Relaxed structures from a DFT study of Ce on Ta's site in LiTaO3 (R3c)

They can include metastable forms and reference structures, such as a clean host or a free molecule. Learned potentials proposed many of the starting structures, and made any amorphous part.

A periodic cell (CeLi16O48Ta15, charge +3), relaxed in r2SCAN with forces of up to 0.26 eV/Å left:
80
Lattice="5.1374 -8.8982 0 -5.1374 -8.8982 0 -5.1374 -2.9661 -9.201" pbc="T T T"
Li -7.691 -16.276 -9.162
Li -2.72 -16.271 -9.176
Ta -5.272 -6.221 -8.719
Ta -7.859 -10.164 -8.618
Ta -5.145 -14.853 -8.54
Ta -2.657 -10.404 -8.531
O -4.302 -19.249 -7.611
O -4.066 -16.089 -7.551
O -6.773 -15.275 -7.613
O -1.893 -11.891 -7.641
O -4.365 -10.637 -7.563
O -7.058 -8.784 -7.552
O -1.562 -14.946 -7.463
O -1.989 -8.979 -7.454
O -4.184 -7.25 -7.514
O -4.741 -13.303 -7.443
O -6.984 -11.613 -7.254
Li -2.747 -13.493 -6.951
Li -5.16 -17.641 -6.88
Li -5.198 -8.919 -6.905
O -8.016 -12.418 -6.669
Li -6.873 -13.855 -6.528
Ce -0.186 -11.86 -6.356
Ta -2.561 -16.285 -6.16
Ta -2.601 -7.493 -6.199
Ta -5.019 -11.809 -6.079
O -3.124 -5.829 -5.302
O -3.195 -3.045 -5.31
O -3.589 -17.595 -5.222
O -3.25 -14.744 -5.244
O -3.421 -11.995 -5.154
O -5.788 -10.32 -5.173
O -3.592 -8.766 -5.186
O -6.066 -7.61 -5.182
O -0.953 -7.608 -5.213
O -1.023 -13.313 -5.089
O -6.018 -13.155 -5.078
O -0.786 -10.258 -5.145
Li 0.057 -5.975 -4.557
Li -5.07 -5.944 -4.629
Li -2.514 -19.124 -4.529
Li -2.583 -10.331 -4.413
Ta -2.569 -13.368 -3.854
Ta -0.044 -8.966 -3.924
Ta -5.134 -8.88 -3.892
Ta -2.513 -4.535 -3.812
O 0.895 -13.564 -3.007
O 1.028 -10.265 -2.985
O -1.622 -18.03 -2.878
O -1.642 -14.733 -2.874
O -4.256 -13.601 -2.888
O -4.504 -7.375 -2.871
O 0.656 -7.397 -2.923
O -1.599 -5.879 -2.9
O -1.943 -2.969 -2.874
O -2 -11.842 -2.824
O -4.153 -10.176 -2.844
O -1.645 -9.117 -2.85
Li -5.136 -11.866 -2.583
Li -0.031 -11.87 -2.356
Li -2.6 -7.477 -2.338
Li 2.556 -7.506 -2.315
Ta 0.032 -6.1 -1.657
Ta -0.112 -14.814 -1.649
Ta 2.546 -10.39 -1.596
Ta -2.572 -10.361 -1.525
Li -5.179 -8.892 -0.81
O -0.658 -13.269 -0.685
O 1.854 -8.826 -0.73
O -3.512 -6.03 -0.691
O -0.817 -4.518 -0.658
O -1.053 -16.132 -0.616
O 1.545 -11.688 -0.605
O -0.938 -10.556 -0.577
O -3.244 -8.818 -0.568
O -1.022 -7.303 -0.571
O 1.589 -6.097 -0.576
O -0.946 -1.706 -0.562
O -3.617 -11.632 -0.471
Li 0.001 -8.914 -0.028

A periodic cell (CeLi16O48Ta15, charge +3), relaxed in HSE06 with forces of up to 0.14 eV/Å left:
80
Lattice="5.1374 -8.8982 0 -5.1374 -8.8982 0 -5.1374 -2.9661 -9.201" pbc="T T T"
Ta -5.1 -14.842 -8.517
Ta -7.654 -10.321 -8.497
Ta -5.164 -5.987 -8.54
Ta -2.576 -10.394 -8.442
Li -7.644 -13.398 -7.705
O -4.445 -4.372 -7.733
O -4.201 -19.211 -7.613
O -6.764 -15.089 -7.603
O -4.579 -13.246 -7.57
O -7.015 -8.779 -7.554
O -4.084 -16.062 -7.489
O -1.609 -14.963 -7.502
O -1.702 -11.784 -7.502
O -4.239 -10.575 -7.505
O -1.948 -8.865 -7.477
O -4.13 -7.208 -7.503
O -6.852 -11.65 -7.355
Li -2.712 -13.405 -6.974
Li -5.128 -17.639 -6.853
Li -5.115 -8.844 -6.876
Ce 0.107 -11.768 -6.337
Ta -2.501 -16.307 -6.203
Ta -5.078 -11.818 -6.205
Ta -2.547 -7.379 -6.228
O -3.164 -5.719 -5.304
O -3.557 -17.542 -5.216
O -3.02 -14.693 -5.218
O -5.981 -13.245 -5.171
O -3.458 -12.106 -5.228
O -5.736 -10.341 -5.189
O -0.669 -10.208 -5.195
O -3.548 -8.637 -5.19
O -6.024 -7.652 -5.234
O -0.922 -7.53 -5.232
Li -4.915 -14.937 -4.739
O -0.669 -13.321 -4.739
Li -2.548 -10.38 -4.588
Li -4.957 -6.186 -4.616
Li -2.436 -18.99 -4.419
O 0.267 -12.667 -3.897
Ta -5.102 -8.9 -3.891
Ta -0.051 -8.851 -3.889
Ta -2.234 -4.639 -3.937
Ta -2.668 -13.369 -3.754
O 0.939 -13.618 -3.113
O -2.099 -2.941 -3.119
O -1.622 -18.018 -2.941
O -4.293 -13.526 -2.874
O -1.987 -11.786 -2.931
O -4.131 -10.184 -2.897
O 1.003 -10.13 -2.94
O -1.64 -9.061 -2.888
O -4.543 -7.32 -2.932
O 0.65 -7.291 -2.938
O -1.584 -5.878 -2.814
O -1.663 -14.643 -2.738
Li 2.538 -7.474 -2.338
Li -0.034 -2.908 -2.267
Li -0.114 -11.652 -2.168
Li -2.645 -7.46 -2.213
Ta -2.583 -10.371 -1.597
Ta 2.538 -10.365 -1.619
Ta -0.078 -14.928 -1.504
Ta 0.075 -6 -1.513
O 1.549 -11.694 -0.671
O -3.467 -6.128 -0.714
O -0.939 -1.781 -0.743
O -0.578 -13.307 -0.64
O -3.549 -11.689 -0.624
O -0.94 -10.596 -0.625
O -3.161 -8.834 -0.592
O 1.952 -8.848 -0.639
O -0.935 -7.284 -0.555
O 1.686 -6.145 -0.572
O -0.631 -4.436 -0.628
O -0.97 -16.221 -0.53
Li -5.098 -9.037 -0.205
Li 0.049 -8.965 -0.066
Li -2.579 -4.454 -0.073
Li -2.519 -13.309 -0.007

A periodic cell (CeLi16O48Ta15, charge +2, net moment 1 μB), relaxed in HSE06 with forces of up to 0.33 eV/Å left:
80
Lattice="5.1374 -8.8982 0 -5.1374 -8.8982 0 -5.1374 -2.9661 -9.201" pbc="T T T"
Li -7.675 -16.282 -9.188
Ta -5.098 -14.832 -8.494
Ta -7.681 -10.33 -8.488
Ta -5.177 -5.992 -8.53
Ta -2.581 -10.381 -8.426
Li -7.659 -13.358 -7.921
O -4.443 -4.417 -7.715
O -4.203 -19.351 -7.582
O -6.775 -15.051 -7.571
O -4.53 -13.268 -7.555
O -4.124 -16.13 -7.52
O -1.654 -15.033 -7.544
O -1.688 -11.76 -7.524
O -4.254 -10.548 -7.515
O -7.041 -8.812 -7.546
O -1.965 -8.847 -7.47
O -4.135 -7.214 -7.5
O -6.789 -11.678 -7.422
Li -2.62 -13.4 -6.879
Li -0.016 -8.852 -6.862
Li -5.146 -8.827 -6.867
Ta -2.576 -16.311 -6.193
Ce 0.044 -11.906 -6.186
Ta -5.094 -11.796 -6.232
Ta -2.558 -7.33 -6.203
O -3.579 -17.619 -5.234
O -3.197 -14.798 -5.22
O -1.066 -13.375 -5.195
O -5.997 -13.229 -5.204
O -3.495 -12.073 -5.227
O -5.743 -10.328 -5.198
O -0.715 -10.196 -5.187
O -3.563 -8.628 -5.198
O -6.072 -7.655 -5.233
O -0.945 -7.524 -5.209
O -3.227 -5.726 -5.217
Li -5.182 -6.039 -4.673
Li -4.958 -14.924 -4.569
Li -2.584 -10.343 -4.615
Li -2.423 -18.969 -4.401
Ta -2.217 -4.569 -3.955
Ta -2.557 -13.343 -3.882
Ta -0.052 -8.878 -3.901
Ta -5.099 -8.85 -3.896
O 0.802 -12.613 -3.733
O -1.964 -2.919 -3.05
O -1.612 -17.993 -2.926
O -4.211 -13.583 -2.925
O 1.083 -13.536 -2.855
O -1.929 -11.794 -2.946
O -4.123 -10.176 -2.928
O 1.028 -10.147 -2.949
O -1.633 -9.062 -2.87
O -4.52 -7.289 -2.933
O 0.659 -7.334 -2.929
O -1.526 -5.848 -2.878
O -1.53 -14.625 -2.844
Li -5.131 -11.853 -2.291
Li 2.542 -7.449 -2.342
Li -0.102 -11.636 -2.153
Li -2.592 -7.416 -2.213
Ta -2.596 -10.382 -1.627
Ta 2.561 -10.348 -1.596
Ta 0.105 -5.979 -1.553
Ta -0.098 -14.938 -1.472
O 1.536 -11.687 -0.675
O -3.481 -6.144 -0.69
O -0.612 -4.418 -0.664
O -0.937 -1.744 -0.695
O -0.609 -13.327 -0.61
O -3.553 -11.696 -0.638
O -0.966 -10.607 -0.6
O -3.163 -8.871 -0.582
O 1.931 -8.842 -0.638
O -0.956 -7.246 -0.591
O 1.719 -6.142 -0.604
O -0.986 -16.241 -0.534
Li 0.01 -8.933 -0.099
Li -5.089 -9.014 -0.04
Li -2.563 -4.46 -0.038

A periodic cell (CeLi16O48Ta15, charge +1), relaxed in HSE06 with forces of up to 0.28 eV/Å left:
80
Lattice="5.1374 -8.8982 0 -5.1374 -8.8982 0 -5.1374 -2.9661 -9.201" pbc="T T T"
Li -5.139 -3.043 -9.166
Li -5.149 -11.892 -9.107
Ta -5.109 -14.881 -8.484
Ta -7.678 -10.368 -8.45
Ta -5.19 -6.019 -8.515
Ta -2.57 -10.441 -8.403
Li -7.666 -13.41 -7.851
O -4.461 -4.47 -7.693
O -6.789 -15.111 -7.563
O -4.188 -19.414 -7.522
O -4.129 -16.181 -7.514
O -1.662 -15.055 -7.507
O -4.534 -13.35 -7.486
O -1.608 -11.776 -7.523
O -4.205 -10.671 -7.472
O -7.047 -8.874 -7.475
O -1.927 -8.892 -7.451
O -4.163 -7.295 -7.541
O -6.76 -11.737 -7.433
Li -2.573 -13.369 -6.809
Li -5.145 -8.971 -6.839
Li 0.021 -8.913 -6.831
Ta -2.588 -16.307 -6.163
Ta -2.569 -7.464 -6.244
Ta -5.181 -11.965 -6.12
Ce 0.134 -11.938 -6.079
O -3.351 -5.867 -5.297
O -3.642 -17.597 -5.211
O -3.225 -14.815 -5.186
O -3.52 -12.131 -5.174
O -5.724 -10.373 -5.207
O -3.597 -8.71 -5.209
O -6.12 -7.692 -5.168
O -1.012 -7.54 -5.163
O -1.053 -13.351 -5.139
O -6.111 -13.282 -5.099
O -0.729 -10.23 -5.15
Li -2.398 -18.923 -4.656
Li -2.612 -10.413 -4.603
Li -0.113 -14.937 -4.496
Li 0.089 -5.985 -4.512
O -3.053 -2.867 -4.46
Ta -5.109 -8.938 -3.868
Ta -0.082 -8.897 -3.864
Ta -2.576 -4.816 -3.925
Ta -2.571 -13.376 -3.836
O -2.264 -2.909 -3.21
O -1.667 -18.073 -2.939
O 0.932 -13.674 -2.919
O -4.222 -13.604 -2.874
O -1.903 -11.844 -2.901
O -4.131 -10.257 -2.909
O -1.696 -9.076 -2.861
O -4.515 -7.43 -2.882
O 0.636 -7.355 -2.904
O -1.588 -14.702 -2.845
O 0.883 -10.146 -2.803
O -1.587 -5.9 -2.827
Li 0.04 -11.952 -2.266
Li 2.576 -7.426 -2.289
Li -4.984 -11.905 -2.166
Li -2.607 -7.488 -2.125
Ta -2.558 -10.402 -1.595
Ta 2.472 -10.314 -1.577
Ta -0.021 -14.896 -1.54
Ta 0.068 -6.01 -1.531
O -0.663 -4.448 -0.656
O -1 -1.826 -0.744
O -1.009 -16.203 -0.575
O -0.614 -13.342 -0.612
O -3.581 -11.729 -0.645
O 1.537 -11.72 -0.644
O -3.178 -8.917 -0.551
O 1.897 -8.857 -0.587
O -0.968 -7.29 -0.551
O -3.482 -6.198 -0.614
O 1.665 -6.173 -0.558
O -0.988 -10.616 -0.524
Li -2.557 -13.352 -0.025
Li -2.586 -4.485 -0.037

A periodic cell (CeLi16O48Ta15, net moment 1 μB), relaxed in HSE06 with forces of up to 0.29 eV/Å left:
80
Lattice="5.1374 -8.8982 0 -5.1374 -8.8982 0 -5.1374 -2.9661 -9.201" pbc="T T T"
Li -5.118 -11.875 -9.177
Li -2.564 -7.431 -9.175
Ta -5.141 -14.831 -8.479
Ta -7.69 -10.386 -8.49
Ta -2.6 -10.361 -8.489
Ta -5.117 -5.962 -8.504
O -4.22 -19.344 -7.617
O -1.675 -11.766 -7.622
O -4.381 -4.455 -7.636
O -4.111 -16.105 -7.499
O -6.772 -15.048 -7.525
O -1.622 -15.048 -7.543
O -4.52 -13.281 -7.531
O -6.711 -11.675 -7.488
O -4.217 -10.589 -7.51
O -7.043 -8.841 -7.529
O -1.937 -8.845 -7.518
O -4.122 -7.257 -7.522
Li -2.635 -13.386 -6.979
Li -5.153 -17.708 -6.887
Li -7.657 -13.372 -6.885
Li -5.106 -8.908 -6.886
Ta -2.518 -16.352 -6.216
Ta -5.116 -11.883 -6.156
Ce 0.005 -11.855 -6.173
Ta -2.561 -7.405 -6.168
O -3.569 -17.579 -5.217
O -3.107 -14.745 -5.228
O -1.15 -13.57 -5.184
O -6.08 -13.203 -5.191
O -3.47 -12.079 -5.206
O -5.741 -10.341 -5.202
O -0.755 -10.162 -5.156
O -3.564 -8.703 -5.197
O -6.049 -7.662 -5.222
O -0.925 -7.555 -5.21
O -3.2 -5.861 -5.238
O -3.291 -3.128 -5.162
Li -2.6 -10.357 -4.555
Li -0.014 -5.94 -4.561
Li -2.527 -19.241 -4.533
Li -5.069 -6.062 -4.511
Ta -5.134 -8.917 -3.88
Ta -0.024 -8.886 -3.866
Ta -2.571 -4.424 -3.871
Ta -2.618 -13.343 -3.775
O 0.889 -13.554 -2.967
O -1.88 -11.801 -2.954
O -1.631 -18.026 -2.927
O -4.273 -13.528 -2.909
O -4.101 -10.202 -2.92
O 1.009 -10.186 -2.924
O -4.537 -7.348 -2.938
O 0.641 -7.307 -2.946
O -1.574 -5.769 -2.904
O -1.927 -2.939 -2.854
O -1.645 -14.642 -2.789
O -1.626 -9.06 -2.846
Li -2.594 -7.387 -2.283
Li 0.023 -11.853 -2.238
Li 2.537 -7.428 -2.246
Li -0.019 -2.951 -2.232
Ta -0.003 -14.837 -1.566
Ta -2.56 -10.369 -1.571
Ta 2.57 -10.374 -1.571
Ta -0.032 -5.955 -1.588
O -3.561 -11.725 -0.676
O 1.92 -8.823 -0.665
O -3.473 -6.135 -0.662
O -0.998 -16.135 -0.608
O -0.604 -13.291 -0.605
O 1.557 -11.674 -0.61
O -0.929 -10.599 -0.611
O -3.203 -8.861 -0.606
O -1.005 -7.264 -0.615
O 1.617 -6.145 -0.617
O -0.632 -4.41 -0.629
O -0.926 -1.697 -0.628
Li -2.562 -4.434 -0.017
Li -0.015 -0.008 -0.027

A periodic cell (CeLi16O48Ta15, charge -1), relaxed in HSE06 with forces of up to 0.11 eV/Å left:
80
Lattice="5.1374 -8.8982 0 -5.1374 -8.8982 0 -5.1374 -2.9661 -9.201" pbc="T T T"
Li -5.14 -11.852 -9.195
Li 0.002 -11.859 -9.174
Li -7.691 -7.412 -9.177
Li -2.567 -7.424 -9.187
Ta -5.137 -14.829 -8.481
Ta -7.682 -10.362 -8.492
Ta -2.594 -10.37 -8.487
Ta -5.132 -5.958 -8.489
O -4.214 -19.356 -7.639
O -1.675 -11.762 -7.63
O -4.38 -4.465 -7.634
O -4.128 -16.136 -7.524
O -1.633 -15.053 -7.514
O -6.772 -15.045 -7.526
O -4.505 -13.296 -7.529
O -6.695 -11.681 -7.511
O -4.22 -10.581 -7.521
O -7.057 -8.84 -7.526
O -1.941 -8.845 -7.519
O -4.131 -7.258 -7.517
Li -2.583 -13.38 -6.874
Li -7.657 -13.349 -6.867
Li -5.138 -8.895 -6.886
Li -0.017 -8.855 -6.889
Ta -2.587 -16.312 -6.168
Ta -5.125 -11.882 -6.17
Ta -2.556 -7.4 -6.167
Ce 0.005 -11.859 -6.136
O -3.583 -17.642 -5.229
O -3.262 -14.827 -5.204
O -1.091 -13.406 -5.169
O -6.073 -13.204 -5.203
O -3.479 -12.076 -5.224
O -5.74 -10.338 -5.211
O -0.792 -10.148 -5.164
O -3.575 -8.698 -5.204
O -6.085 -7.643 -5.206
O -0.936 -7.551 -5.198
O -3.207 -5.862 -5.234
O -3.249 -3.13 -5.163
Li -5.124 -5.986 -4.564
Li -2.62 -10.36 -4.546
Li -7.657 -10.338 -4.546
Li 0 -5.927 -4.528
Ta -2.548 -13.365 -3.872
Ta -5.137 -8.898 -3.887
Ta -0.026 -8.904 -3.872
Ta -2.561 -4.419 -3.868
O -1.635 -18.025 -2.929
O -4.227 -13.563 -2.929
O 0.925 -13.544 -2.934
O -1.922 -11.817 -2.933
O -4.115 -10.197 -2.926
O 1.001 -10.217 -2.927
O -4.517 -7.358 -2.931
O 0.644 -7.351 -2.927
O -1.55 -5.773 -2.926
O -1.599 -14.666 -2.842
O -1.628 -9.074 -2.843
O -1.902 -2.942 -2.845
Li -2.565 -7.386 -2.252
Li 0.026 -2.98 -2.252
Li 0 -11.862 -2.234
Li 2.546 -7.422 -2.247
Ta 0.003 -14.836 -1.576
Ta -2.57 -10.379 -1.575
Ta 2.574 -10.38 -1.573
Ta 0.002 -5.93 -1.615
O -3.576 -11.725 -0.669
O 1.915 -8.827 -0.672
O -3.466 -6.131 -0.671
O -0.993 -16.131 -0.613
O -0.613 -13.295 -0.617
O 1.56 -11.68 -0.61
O -0.933 -10.604 -0.611
O -3.199 -8.863 -0.615
O -1 -7.242 -0.634
O 1.636 -6.141 -0.63
O -0.629 -4.406 -0.633
O -0.939 -1.687 -0.608

A periodic cell (CeLi16O48Ta15, charge -2, net moment 1 μB), relaxed in HSE06 with forces of up to 0.16 eV/Å left:
80
Lattice="5.1374 -8.8982 0 -5.1374 -8.8982 0 -5.1374 -2.9661 -9.201" pbc="T T T"
Li -5.144 -11.848 -9.193
Li -7.674 -7.415 -9.185
Li -2.571 -7.441 -9.198
Li 0.003 -11.853 -9.132
Ta -5.134 -14.837 -8.484
Ta -7.688 -10.363 -8.491
Ta -2.59 -10.386 -8.492
Ta -5.12 -5.958 -8.489
O -4.209 -19.32 -7.685
O -1.713 -11.789 -7.679
O -4.336 -4.5 -7.678
O -4.132 -16.147 -7.529
O -1.637 -15.061 -7.52
O -6.774 -15.043 -7.531
O -4.498 -13.304 -7.533
O -6.684 -11.687 -7.513
O -4.224 -10.585 -7.518
O -7.048 -8.841 -7.525
O -1.943 -8.845 -7.518
O -4.13 -7.274 -7.517
Li -2.566 -13.403 -6.89
Li -7.658 -13.336 -6.881
Li -5.134 -8.902 -6.898
Li -0.036 -8.88 -6.88
Ta -2.593 -16.313 -6.167
Ta -5.117 -11.897 -6.172
Ta -2.545 -7.396 -6.172
Ce 0.007 -11.873 -6.072
O -3.578 -17.654 -5.23
O -3.302 -14.855 -5.206
O -6.027 -13.231 -5.196
O -3.467 -12.075 -5.226
O -5.726 -10.345 -5.206
O -0.857 -10.037 -5.156
O -3.577 -8.69 -5.198
O -6.09 -7.657 -5.202
O -0.935 -7.507 -5.198
O -3.211 -5.863 -5.235
O -1.143 -13.536 -5.147
O -3.116 -3.125 -5.144
Li -5.121 -6.012 -4.558
Li -7.647 -10.325 -4.537
Li -2.633 -10.338 -4.538
Li 0.006 -5.929 -4.5
Ta -2.535 -13.384 -3.879
Ta -5.134 -8.905 -3.893
Ta -0.039 -8.907 -3.878
Ta -2.55 -4.412 -3.882
O -1.635 -18.031 -2.93
O -4.231 -13.571 -2.933
O 0.918 -13.545 -2.949
O -1.904 -11.819 -2.947
O -4.112 -10.205 -2.932
O 1.002 -10.235 -2.947
O -4.515 -7.364 -2.931
O 0.649 -7.347 -2.93
O -1.542 -5.784 -2.926
O -1.612 -14.681 -2.806
O -1.63 -9.065 -2.817
O -1.889 -2.957 -2.806
Li 0.001 -11.868 -2.243
Li -2.555 -7.378 -2.245
Li 2.537 -7.427 -2.241
Li 0.035 -2.999 -2.246
Ta 0.006 -14.839 -1.583
Ta -2.567 -10.383 -1.576
Ta 2.579 -10.385 -1.578
Ta 0.004 -5.938 -1.625
O -3.567 -11.746 -0.692
O 1.9 -8.83 -0.692
O -3.455 -6.122 -0.69
O -0.985 -16.135 -0.611
O -0.612 -13.296 -0.616
O 1.558 -11.683 -0.607
O -0.93 -10.609 -0.61
O -3.2 -8.873 -0.617
O -0.998 -7.247 -0.639
O 1.637 -6.147 -0.635
O -0.624 -4.411 -0.639
O -0.94 -1.686 -0.609

A periodic cell (CeLi16O48Ta15, net moment 1 μB), relaxed in HSE06 with forces of up to 0.11 eV/Å left:
80
Lattice="5.1374 -8.8982 0 -5.1374 -8.8982 0 -5.1374 -2.9661 -9.201" pbc="T T T"
Li -5.119 -11.867 -9.164
Li -0.027 -11.869 -9.195
Li -2.558 -7.43 -9.167
Ta -5.136 -14.828 -8.469
Ta -7.701 -10.406 -8.5
Ta -2.596 -10.361 -8.489
Ta -5.114 -5.962 -8.511
O -4.214 -19.36 -7.607
O -1.627 -15.072 -7.568
O -1.667 -11.758 -7.626
O -4.396 -4.458 -7.629
O -4.115 -16.114 -7.496
O -6.771 -15.04 -7.522
O -4.508 -13.289 -7.52
O -6.705 -11.681 -7.497
O -4.217 -10.591 -7.514
O -7.029 -8.86 -7.529
O -1.94 -8.843 -7.519
O -4.121 -7.257 -7.526
Li -7.665 -13.356 -6.864
Li -2.601 -13.396 -6.943
Li -5.087 -8.913 -6.879
Li -0.021 -8.839 -6.868
Ta -2.502 -16.386 -6.247
Ta -5.115 -11.881 -6.154
Ce -0.013 -11.872 -6.151
Ta -2.559 -7.396 -6.167
O -3.565 -17.579 -5.225
O -3.096 -14.745 -5.24
O -1.226 -13.576 -5.248
O -6.081 -13.202 -5.193
O -3.481 -12.06 -5.188
O -5.745 -10.34 -5.205
O -0.752 -10.151 -5.172
O -3.564 -8.702 -5.202
O -6.049 -7.66 -5.225
O -0.929 -7.546 -5.203
O -3.214 -5.862 -5.236
O -3.295 -3.136 -5.169
Li -2.604 -10.339 -4.557
Li -2.53 -19.246 -4.531
Li -5.106 -6.037 -4.523
Li -0.027 -5.923 -4.528
Ta -5.129 -8.912 -3.879
Ta -0.024 -8.882 -3.871
Ta -2.568 -4.423 -3.87
Ta -2.609 -13.326 -3.777
O 0.895 -13.547 -2.963
O 0.65 -7.312 -2.951
O -1.629 -18.021 -2.928
O -4.265 -13.539 -2.925
O -1.862 -11.797 -2.948
O -4.097 -10.203 -2.924
O 1.01 -10.19 -2.934
O -4.531 -7.353 -2.929
O -1.569 -5.772 -2.912
O -1.926 -2.939 -2.856
O -1.626 -14.634 -2.81
O -1.624 -9.062 -2.848
Li -2.587 -7.38 -2.283
Li 2.551 -7.42 -2.251
Li 0.038 -11.849 -2.22
Li -0.014 -2.953 -2.243
Ta 0.002 -14.831 -1.566
Ta -2.554 -10.37 -1.572
Ta 2.572 -10.368 -1.573
Ta -0.025 -5.961 -1.591
O -3.556 -11.727 -0.68
O 1.918 -8.821 -0.668
O -3.469 -6.132 -0.658
O -0.996 -16.128 -0.61
O -0.603 -13.29 -0.603
O 1.555 -11.669 -0.614
O -0.93 -10.593 -0.603
O -3.208 -8.863 -0.607
O -1.003 -7.265 -0.622
O 1.622 -6.14 -0.624
O -0.625 -4.41 -0.646
O -0.928 -1.693 -0.628
Li -2.55 -4.424 -0.037

A periodic cell (CeLi16O48Ta15, charge +3), relaxed in DD-RSH-CAM with forces of up to 0.29 eV/Å left:
80
Lattice="5.1374 -8.8982 0 -5.1374 -8.8982 0 -5.1374 -2.9661 -9.201" pbc="T T T"
Ta -5.102 -14.844 -8.518
Ta -2.596 -10.379 -8.458
Ta -7.648 -10.327 -8.49
Ta -5.157 -5.984 -8.54
Li -7.646 -13.396 -7.716
O -4.453 -4.379 -7.742
O -4.179 -19.243 -7.582
O -6.761 -15.096 -7.606
O -4.594 -13.252 -7.565
O -4.077 -16.044 -7.485
O -1.596 -14.975 -7.499
O -1.719 -11.779 -7.513
O -4.231 -10.586 -7.5
O -1.96 -8.874 -7.475
O -7.032 -8.783 -7.545
O -4.12 -7.196 -7.504
O -6.823 -11.645 -7.37
Li -2.726 -13.419 -6.994
Li -5.114 -17.64 -6.859
Li -5.117 -8.838 -6.883
Ce 0.037 -11.773 -6.358
Ta -2.498 -16.302 -6.201
Ta -5.076 -11.821 -6.203
Ta -2.543 -7.379 -6.231
O -3.144 -5.732 -5.289
O -3.563 -17.513 -5.209
O -3.005 -14.692 -5.214
O -5.989 -13.228 -5.158
O -3.461 -12.122 -5.228
O -5.716 -10.343 -5.186
O -0.664 -10.197 -5.178
O -3.555 -8.617 -5.188
O -6.029 -7.661 -5.232
O -0.928 -7.533 -5.232
Li -4.912 -14.94 -4.755
O -0.659 -13.318 -4.722
Li -2.546 -10.376 -4.585
Li -4.953 -6.188 -4.619
Li -2.432 -18.971 -4.421
O 0.269 -12.684 -3.893
Ta -5.1 -8.898 -3.895
Ta -0.054 -8.85 -3.889
Ta -2.235 -4.636 -3.928
Ta -2.665 -13.375 -3.748
O 0.936 -13.625 -3.127
O -2.122 -2.947 -3.113
O -1.613 -18.035 -2.945
O -4.279 -13.535 -2.869
O -1.997 -11.788 -2.933
O -4.118 -10.162 -2.895
O 1.011 -10.107 -2.937
O -1.629 -9.066 -2.876
O -4.561 -7.319 -2.928
O 0.633 -7.284 -2.934
O -1.583 -5.861 -2.802
O -1.665 -14.635 -2.725
Li 2.532 -7.479 -2.358
Li -0.021 -2.901 -2.265
Li -0.114 -11.644 -2.183
Li -2.647 -7.459 -2.211
Ta -2.577 -10.37 -1.599
Ta 2.537 -10.366 -1.624
Ta -0.082 -14.933 -1.5
Ta 0.069 -6 -1.515
O 1.541 -11.677 -0.667
O -3.481 -6.149 -0.703
O -0.948 -1.795 -0.747
O -0.56 -13.314 -0.632
O -3.554 -11.676 -0.631
O -0.944 -10.614 -0.628
O -3.142 -8.84 -0.585
O 1.963 -8.849 -0.643
O 1.678 -6.155 -0.569
O -0.613 -4.437 -0.627
O -0.974 -16.21 -0.522
O -0.94 -7.266 -0.548
Li -5.09 -9.047 -0.231
Li 0.047 -8.97 -0.079
Li -2.579 -4.458 -0.084
Li -2.518 -13.3 -0.016

A periodic cell (CeLi16O48Ta15, charge +2, net moment 1 μB), relaxed in DD-RSH-CAM with forces of up to 0.19 eV/Å left:
80
Lattice="5.1374 -8.8982 0 -5.1374 -8.8982 0 -5.1374 -2.9661 -9.201" pbc="T T T"
Ta -5.097 -14.831 -8.5
Ta -7.681 -10.333 -8.486
Ta -5.175 -5.988 -8.537
Ta -2.593 -10.369 -8.433
Li -7.66 -13.356 -7.913
O -4.455 -4.422 -7.725
O -4.18 -19.362 -7.575
O -6.766 -15.063 -7.576
O -4.544 -13.275 -7.551
O -4.119 -16.112 -7.524
O -1.636 -15.041 -7.54
O -1.7 -11.745 -7.525
O -4.239 -10.56 -7.507
O -1.979 -8.851 -7.464
O -7.055 -8.814 -7.546
O -4.13 -7.195 -7.497
O -6.769 -11.664 -7.433
Li -2.633 -13.409 -6.883
Li -0.003 -8.852 -6.869
Li -5.148 -8.821 -6.873
Ta -2.577 -16.308 -6.2
Ce -0.004 -11.905 -6.216
Ta -5.094 -11.798 -6.23
Ta -2.554 -7.327 -6.203
O -3.582 -17.592 -5.23
O -3.19 -14.806 -5.216
O -1.073 -13.373 -5.183
O -6.007 -13.206 -5.19
O -3.507 -12.085 -5.227
O -5.724 -10.329 -5.195
O -0.7 -10.193 -5.177
O -3.568 -8.605 -5.197
O -6.084 -7.666 -5.229
O -0.956 -7.527 -5.204
O -3.208 -5.724 -5.207
Li -5.191 -6.047 -4.684
Li -4.949 -14.929 -4.577
Li -2.581 -10.337 -4.617
Li -2.418 -18.946 -4.405
Ta -2.556 -13.348 -3.885
Ta -0.049 -8.876 -3.906
Ta -5.095 -8.85 -3.901
Ta -2.208 -4.575 -3.945
O 0.802 -12.628 -3.705
O -1.979 -2.93 -3.044
O -1.602 -18.009 -2.93
O -4.202 -13.596 -2.922
O 1.089 -13.565 -2.864
O -1.947 -11.798 -2.946
O -4.116 -10.157 -2.925
O 1.034 -10.13 -2.947
O -1.615 -9.072 -2.867
O -4.544 -7.297 -2.924
O 0.645 -7.334 -2.925
O -1.523 -5.837 -2.865
O -1.534 -14.612 -2.829
Li 2.535 -7.458 -2.357
Li -5.125 -11.851 -2.286
Li -0.11 -11.625 -2.157
Li -2.592 -7.422 -2.21
Ta -2.595 -10.378 -1.635
Ta 2.563 -10.35 -1.6
Ta 0.104 -5.979 -1.555
Ta -0.101 -14.945 -1.469
O 1.528 -11.667 -0.677
O -3.493 -6.161 -0.69
O -0.591 -4.425 -0.657
O -0.951 -1.756 -0.696
O -0.591 -13.335 -0.607
O -3.557 -11.678 -0.642
O -0.974 -10.623 -0.606
O -3.143 -8.881 -0.577
O 1.951 -8.847 -0.636
O -0.957 -7.229 -0.59
O 1.707 -6.151 -0.596
O -0.989 -16.226 -0.519
Li -5.078 -9.023 -0.059
Li 0.008 -8.936 -0.114
Li -2.535 -13.305 0.001
Li -2.562 -4.464 -0.046
